DFT results

DFT-PBE run on cubic WO3 (space group Pm-3m), ε_biax = -0.5% in the (001) plane (remark: without LO-TO splitting) finished: top zone-centre optical mode = 581 cm⁻¹
DFT (LDA) run on PtMoSe3Te, nanosheet (remark: doubtful) finished: IP = 5.6 eV
DFT (r2SCAN) run on cubic RbI (space group Fm-3m), cell parameters taken from RbBr (remark: without LO-TO splitting) finished: top zone-centre optical mode = 113 cm⁻¹ [expt.: RbI (Fm-3m): highest zone-centre phonon 76 cm⁻¹ (film, far-infrared transmission)]
DFT-PBE run on tetragonal ordered SrMo0.5W0.5O4 (space group I-4), cell parameters taken from Ba2MoWO8 finished: mean nearest-neighbor separation = 1.962 angstrom, avg. NN distance at the Sr site (8 neighbors) = 2.785 angstrom
LAK run on tetragonal BaNi2Bi2O (space group P4/mmm) (remark: doubtful) finished: density of electronic states g(E) within roughly 0.2 eV on either side of the Fermi level = 0.565 states/eV per atom
vdW-DF-C09 run on tetragonal CdCuO2 (space group P4mm), cell parameters taken from CdSnO2 finished: average vF = 4.674 10⁵ m/s
DFT-PBEsol run on BaZrO3 (space group Cmmm), on the lattice of PbZrO3 finished: minimum optical phonon frequency ω_min at the Γ point (imaginary modes negative) = 68.59 cm⁻¹
DFT-PBEsol run on cubic Cd3SnTe4 (space group Pm-3m) (remark: without LO-TO splitting) finished: top zone-centre optical mode = 123 cm⁻¹
LAK run on orthorhombic ordered Zr0.5Hf0.5Si (space group Pmc2_1) finished: density of electronic states g(E) within roughly 0.2 eV on either side of the Fermi level = 0.206 states/eV per atom
DFT-PBEsol run on anatase HfO2, (001)-plane biaxial strain: +1%, cell clamped out of plane finished: mean nearest-neighbor separation = 2.067 angstrom, min. Hf–1NN distance = 2.067 angstrom, longest Hf bond length in the first coordination shell = 2.120 angstrom
GFN1-xTB (tight binding) run on trigonal CoNi7Si4 (space group P-3m1), at 10 gigapascals finished: mean atomic volume = 11 Å3/atom
DFT-PBE run on tetragonal Bi2Mn2O3Se2 (space group I4/mmm), ε = +3% along [100], all other strain components zero (remark: not the ground state) finished: density of electronic states g(E) within roughly 0.2 eV on either side of the Fermi level = 0.295 states/eV per atom, spin polarization around the Fermi energy = 6.77 %, largest local magnetic moment (spin contribution) = 3.613 μB, elastic strain energy = 6.452 meV atom⁻¹, σ_uniaxial (tensile > 0) = 3.746 GPa